| Formula | Space group | System | Functional | Remark | Result | measured |
|---|---|---|---|---|---|---|
| (101)-oriented tetragonal Ti₆C₂N surface | P4₂/mnm | 8.7 Å thick film | HSE | - | theoretical bandgap 0.0 eV | - |
| tetragonal FeAlGe | I4mm | - | mBEEF | - | density of states within about 0.4 eV of the Fermi energy 0.174 states/eV per atom; near-E_F spin polarization 96.57 %; largest local magnetic moment (spin contribution) 1.234 μB | - |
| Mg2Pb3S4Se | R-3m | (11-20) surface, 6.0 Å film | r²SCAN | - | theoretical minimum direct energy gap 0.467 eV | - |
| trigonal ordered Hf₄.₅Zr₆.₅TaN₁₂ | P31m | close dopant pair | r²SCAN | - | unit-cell edge length a 5.455 Å; lattice parameter c 21.88 Å; minimum distance between the two tantalum atoms 3.150 Å | - |
| monoclinic CsAuCdSe₂ | C2/m | neutral vacant Au site, periodic cell with 30 atoms | r²SCAN | doubtful | net spin magnetization integrated over the cell 0.436 μB; largest local magnetic moment (spin contribution) 0.108 μB | - |
| HfNb4N5 | I4/m | (100) surface, 14.1 Å film | HSE | - | theoretical bandgap 0.0 eV | - |
| ScHfAg4 | P4/mmm | neutral Ag-on-Sc antisite, 24-atom cell, from the pure elements | LDA | doubtful: it includes the strain energy of another functional's geometry | defect formation enthalpy ΔH_f 1.9 eV | - |
| (001)-oriented monoclinic NiCu₂Sn₄ surface | C2/m | 15.4 Å thick film | r²SCAN | - | E_vac − E_F 4.2 eV | - |
| roquesite (CuInS₂) | - | - | SOGGA11-X | - | theoretical largest E_g near the Fermi energy 3.203 eV; theoretical HOMO-LUMO energy gap ΔE_HL 3.203 eV | band gap = 1.5 eV (optical absorption and thermoreflectance) |
| orthorhombic FrTl₂F₇ | Cmmm | neutral vacant F site (2-fold site), 30-site supercell, all Δμ = 0 relative to the elemental phases | HSE | doubtful: it includes the strain energy of another functional's geometry | defect formation enthalpy ΔH_f 3.1 eV | - |
| (112̄0)-oriented trigonal Hf₂TiSiC₄ surface | P3m1 | 5.1 Å thick film | GGA-PBEsol | - | EA 2.8 eV | - |
| Zr3PdNi3As4 | Pm | neutral As vacancy (next to 2 Ni, 2 Pd and 3 Zr), 33-atom cell, from the pure elements | LDA | doubtful: it includes the strain energy of another functional's geometry | defect formation enthalpy ΔH_f 3.6 eV | - |
| orthorhombic Sc₃RhNi₂Si₃ | Amm2 | - | LAK | - | density of states within about 0.4 eV of the Fermi energy 0.460 states/eV per atom | - |
| Cs2Pb2STe2 | C2/m | (010) surface, 7.9 Å film | GGA-PBEsol | - | valence band maximum below the vacuum level 4.1 eV | - |
| monoclinic ordered CdGeP₁.₅As₀.₅ | C2 | - | GGA-PBEsol | - | bulk modulus B 70 GPa | - |
| CoGe2 | C2/m | - | r²SCAN | - | density of states within about 0.2 eV of the Fermi energy 0.459 states/eV per atom | - |
| tetragonal V₄Cr₅ | I4/mmm | - | GGA-PBEsol | - | density of states within about 0.2 eV of the Fermi energy 0.721 states/eV per atom | - |
| monoclinic ZrS₃ | P2₁/m | freestanding sheet, layer count 2 | rVV10 | - | EA 5.0 eV | - |
| tetragonal HgZn₅Te₆ | P4̄m2 | - | HSE | - | theoretical largest E_g near the Fermi energy 1.645 eV; theoretical HOMO-LUMO energy gap ΔE_HL 1.645 eV | - |
| monoclinic ordered TaSe₀.₂₅S₁.₇₅ | Pm | - | vdW-DF-cx | doubtful: it includes the strain energy of another functional's geometry | TaSe₂–TaS₂ mixing energy (R3m endmembers as reference) 1.737 meV per atom | - |
| NpSi2 | C2/c | neutral Si interstitial, 24-atom cell, Si-rich | GGA-PBEsol | - | defect formation enthalpy ΔH_f 2.4 eV | - |
| hexagonal Nb₃S₄ | P6₃/m | substitutional F on the S site (6-fold site), 1 out of 16 | TM | - | density of states within about 0.4 eV of the Fermi energy 0.440 states/eV per atom | - |
| rhombohedral ordered Ge₂Sn₀.₅Si₀.₅N₄ | R3m | - | GGA-PBEsol | - | conduction-band effective mass 0.41 m_e | - |
| Au4Ag5In | - | (100) film, about 7 Å thick (on the ordered crystal's own axes), with Li for the outermost Ag | LDA | doubtful | density of states within about 0.2 eV of the Fermi energy 0.245 states/eV per atom | - |
| (110)-oriented orthorhombic CuPtSb surface | Cmce | 9.8 Å thick film | r2SCAN+D3(BJ) | - | density of states within about 0.2 eV of the Fermi energy 0.416 states/eV per atom | - |
| spinel Ni₂GeO₄ | - | substitutional Bi on the Ni site, 1 out of 8 | r2SCAN+rVV10 | doubtful: it includes the strain energy of another functional's geometry | ΔE_sub 3.6 eV | - |
| TaV₅W₆ | - | thin (001)-oriented layer, film thickness ~13 Å, {110}-oriented with respect to the parent cubic axes, Hf in place of the outermost V | HISS | - | theoretical bandgap 0.0 eV | - |
| V₅W₄Ru | - | thin (101)-oriented layer, film thickness ~9 Å, {510}-oriented with respect to the parent cubic axes, Nb in place of the outermost V | HISS | - | theoretical bandgap 0.0 eV | - |
| Ca2MgNi2 | P4/mbm | neutral Ni vacancy, 30-atom cell, from the pure elements | MACE-MPA-0 (machine-learned potential) | - | defect formation enthalpy ΔH_f 0.3 eV | - |
| cubic ZrFeNi₄ | F4̄3m | - | LAK | - | density of states within about 0.4 eV of the Fermi energy 0.687 states/eV per atom; near-E_F spin polarization -48.48 %; largest local magnetic moment (spin contribution) 3.290 μB | - |
| (001)-oriented γ-MnO₂ surface | C2/m | 15.0 Å thick film | HSE | not the ground state | valence band maximum below the vacuum level 8.5 eV | - |
| fluorite-type PtSn₂ | Fm3̄m | substitutional Ag on the Sn site, 1 out of 16 | GGA-PBEsol | doubtful | ΔE_sub 0.4 eV | - |